InAsO4 (Cmcm, #63) / SCAN / calculated smallest direct gap: 2.300 eV
NiAs-type MgTe (P63/mmc, #194), biaxial ε∥ = +0.5%, (0001) plane / HSE06 / calculated smallest direct gap: 2.575 eV; vs observed: unstrained MgTe (F-43m): band gap 3.5 eV (quoted in the Experimental column of Table 1)
ordered Mg0.5Cd0.5S0.5Se0.5 (P3m1, #156), biaxial ε∥ = -0.5%, (0001) plane / TASK / calculated smallest direct gap: 3.086 eV
ordered In0.6Al0.4P0.8Sb0.2 (Imm2, #44), +1.6% [100] uniaxial strain / r2SCAN / calculated smallest direct gap: 1.101 eV